DFT results

The neutral point defect V_Ni in CoNiSi₄ (R3̄m) (pure-element reservoirs, 24-atom supercell) was studied in WC (remark: doubtful: it includes the strain energy of another functional's geometry), where its ΔEf equals 2.7 eV.
ordered Sn₀.₇₅Ge₀.₂₅I₂ (R3̄m) was studied in rVV10, where its compression modulus equals 17 GPa.
Bh CoPt (P-6m2) was studied in MEAM (force field), where its C44 equals 55.05 GPa, its VRH Poisson's ratio equals 0.363, its aggregate compressional wave velocity VP equals 4.699 km/s, its speed of sound (shear waves, polycrystal) equals 2.178 km/s and its Debye temperature from elastic constants equals 305.7 K.
The neutral point defect V_S (next to 1 Mo and 2 W) in WMo₃S₆Se₂ (Pmm2) (pure-element reservoirs, 24-atom supercell) was studied in PBE+D3(BJ), where its ΔEf equals 3.5 eV.
Within LDA, a two-dimensional structure of ordered W₀.₅Mo₀.₅Te₂ (C2/m) (2-layer stack) is found to have a calculated band gap of 1.0 eV.
A (112̄0)-oriented surface of ordered Mg₀.₅Zn₀.₅O (R3̄m) (9.0 Å thick film) was studied in PBE, where its IP equals 4.8 eV.
InAlN2 (I-42d) was studied in HSE06@PBE, where its calculated largest Eg near the Fermi energy equals 2.356 eV and its calculated E_LUMO − E_HOMO equals 2.356 eV. As measured, Al0.5In0.5N (alloy, wurtzite, P63mc) has an optical gap of 2.56 eV (film, sputtered on sapphire, degenerate n-type 10^20-10^21 cm-3, Burstein-Moss shifted).
The (11-20) surface of InAl2Sb3 (P3m1) (6.7 Å film) was studied in PBE, where its IP equals 4.8 eV.
A neutral Te vacancy (next to 1 Bi and 2 Sb) in a sheet of BiSbTe3 (20-atom cell) was studied in PW91 (remark: doubtful), where its conduction band minimum below the vacuum level equals 4.4 eV.
The neutral point defect V_Si (site 2 of 4) in GeSi₂N₄ (Pm) (28 atoms per supercell) was studied in PBE (remark: doubtful), where its highest spin magnetic moment among all atomic sites equals 0.678 Bohr magnetons.
Within PBEsol, W₂Ge₃ (I4/mmm) is found to have an electronic DOS in a window of about ±0.4 eV centered on the Fermi energy of 0.530 states/eV per atom.
copper(II) selenide (CuSe) (P4/nmm) was studied in revPBE+D3(BJ), where its electronic DOS in a window of about ±0.2 eV centered on the Fermi energy equals 0.681 states/eV per atom.
Within PW91, a (112̄0)-oriented surface of TaVC (P3m1) (6.1 Å thick film) (remark: doubtful: it includes the strain energy of another functional's geometry) is found to have a surface energy of 3.3 J m-2.
The point defect Zn_Ga (site 3 of 4) in ordered GaSe₀.₇₅S₀.₂₅ (P3m1) (on 1 of 16 sublattice sites) was studied in LDA (remark: doubtful), where its cell spin magnetic moment equals 0.000 Bohr magnetons and its highest spin magnetic moment among all atomic sites equals 0.000 Bohr magnetons.
Within PBE+D3, a two-dimensional structure of arsenic telluride (As₂Te₃) (C2/m) (2-layer stack) is found to have an IP of 4.7 eV.
Within PBE, Ta substituting for V in Ca3VCAs2 (P-6m2) (1 in 4) (remark: doubtful: it includes the strain energy of another functional's geometry) is found to have a substitutional energy of -0.3 eV.
magnesium diboride (MgB₂) (Cmmm) was studied in PET-MAD-S 1.6 (machine-learned potential), where its cell volume per atom equals 9 Å³ per atom. Experiment gives MgB2 (P6/mmm) a volume of 9.68 Å³/atom (diffraction).
Within TPSS, a neutral N vacancy (next to 2 Al and 4 Sc) in Sc4AlN5 (C2/m) (30-atom cell, from the pure elements) (remark: doubtful: it includes the strain energy of another functional's geometry) is found to have a ΔEf of 3.3 eV.
Within PBE, the (100) surface of PbMgO2 (P4/nmm) (8.0 Å film) is found to have a conduction band minimum below the vacuum level of 4.0 eV.
K₂PdBrCl₃ (Amm2) was studied in revPBE, where its cell volume per atom equals 34 Å³ per atom.
WIrO4 (Cmmm) was studied in CHGNet 0.3.0 (machine-learned potential) (remark: doubtful: it relaxed to a cell whose proportions differ from the given one's by over 8%), where its cell volume per atom equals 12 Å³ per atom.
Within r²SCAN+rVV10, a (110)-oriented surface of zinc-blende aluminum phosphide (15.6 Å thick film) (remark: doubtful: it includes the strain energy of another functional's geometry) is found to have a surface energy of 1.2 J m-2.
Within SevenNet-0 (machine-learned potential), a (100)-oriented surface of PtNiAl₂ (Pmn2₁) (8.3 Å thick film) is found to have a surface energy of 1.5 J m-2.
A neutral Al vacancy in Ga2AlN3 (P63mc) (48-atom cell) was studied in HSE06+D3(BJ) (remark: doubtful), where its calculated largest Eg near the Fermi energy equals 1.294 eV. As measured, Ga2AlN3 (alloy, P63mc) has a band gap of 4.09 eV (film, photoluminescence peak).
A slab cut parallel to the (101̄0) plane of niobium nitride (NbN) (around 10 angstroms thick, outermost niobium swapped out for molybdenum) was studied in r2SCAN, where its total magnetic moment per atom equals 0.2 μB per atom.
Within PBE, ordered TaAs₀.₅P₀.₅ (Imm2) is found to have an a of 3.379 Å, a unit-cell edge length b of 3.420 Å, a lattice constant c of 11.60 Å, a crystal density of 11.59 g/cc, an average nearest-neighbour interatomic distance of 2.560 Å and a shortest interatomic distance of 2.530 Å.
A (111)-oriented surface of Cu3Au-type Ag₃Au (9.6 Å thick film) was studied in PBE, where its calculated band gap equals 0.0 eV.
A (001)-oriented surface of wolframite-type scandium tantalate (P2/c) (10.2 Å thick film) was studied in PBEsol, where its surface energy equals 1.4 J m-2.
Within HSE06, a (112̄0)-oriented surface of ordered CdS₀.₅Se₀.₅ (P3m1) (6.4 Å thick film) is found to have a calculated band gap of 2.8 eV.
RuVO₃ (R3c) was studied in PBE, where its cell volume per atom equals 10 Å³ per atom.
A two-dimensional structure of niobium diselenide (NbSe₂) (P6₃/mmc) (2-layer stack) was studied in LDA, where its workfunction equals 5.8 eV. As measured, NbSe2 (P63/mmc) has a work function of 5.9 eV.
ordered Hf₀.₅Ti₀.₅O₂ (I4̄m2) was studied in LDA, where its calculated direct gap Eg,dir equals 2.539 eV.